{"formula": "cubic Ba₂TiSnO₆", "sg": "No. 225", "case": "neutral missing Sn atom, 40 atoms/cell", "xc": "LDA", "mean outward shift of the defect site's first shell of neighbours [Å]": 0.095, "largest shift of a host atom [Å]": 0.126}
{"formula": "MoPt2-type VNi₂", "case": "(001)-oriented surface, 7.5 Å thick film", "xc": "PW91", "density of states within about 0.2 eV of the Fermi level [states/eV per atom]": 1.415}
{"formula": "orthorhombic ordered Ta₀.₅Nb₀.₅Sb", "sg": "No. 44", "case": "(100)-oriented surface, 3.7 Å thick film", "xc": "GGA-PBEsol", "density of states at the Fermi level [states/eV per atom]": 1.411}
{"formula": "monoclinic ordered InTe₀.₂₅Se₀.₂₅S₀.₅", "sg": "No. 8", "case": "freestanding sheet, 2 layers thick", "xc": "rev-vdW-DF2", "calculated smallest direct gap [eV]": 1.011}
{"formula": "InBAsP", "sg": "Pmn21", "case": "(100) surface, 5.5 Å film", "xc": "HSE06@PBE", "calculated smallest direct gap [eV]": 1.056}
{"formula": "monoclinic ordered Ge₀.₅Si₀.₅O₂", "sg": "No. 14", "xc": "rigid-ion Morse (force field)", "volume [Å³ per atom]": 8.9}
{"formula": "InGaAlPAs2", "sg": "Cc", "xc": "GGA-PBEsol", "volume [Å³ per atom]": 23.5}
{"formula": "monoclinic ordered Ba₀.₇₅Sr₀.₂₅ZrO₃", "sg": "No. 6", "xc": "SevenNet-l3i5 (machine-learned potential)", "transverse speed of sound in a polycrystal [km/s]": 3.663, "elastic Debye temperature [K]": 490.4}
{"formula": "tetragonal ordered ZnS₀.₈Te₀.₂", "sg": "No. 119", "case": "(100)-oriented surface, 5.9 Å thick film", "xc": "LDA", "remark": "doubtful: it includes the strain energy of another functional's geometry", "surface energy [J/m²]": 0.59}
{"formula": "delafossite PdCoO₂", "case": "(112̄0)-oriented surface, 7.2 Å thick film", "xc": "GGA-PBEsol", "work function [eV]": 4.58, "measured": "PdCoO2 (R-3m): work function 7.8 eV (single crystal, (0001) face, scanning tunnelling microscopy)"}
{"formula": "CaCu5-type SrCu₅", "sg": "No. 191", "case": "Zr atom occupying a Sr lattice site, dopant: Zr, 25%", "xc": "GGA-PBE", "density of states within about 0.4 eV of the Fermi level [states/eV per atom]": 0.503}
{"formula": "2H-gallium(II) sulfide", "case": "freestanding sheet, 4 layers thick", "xc": "PBE+D3(BJ)", "electron effective mass [electron masses]": 0.50}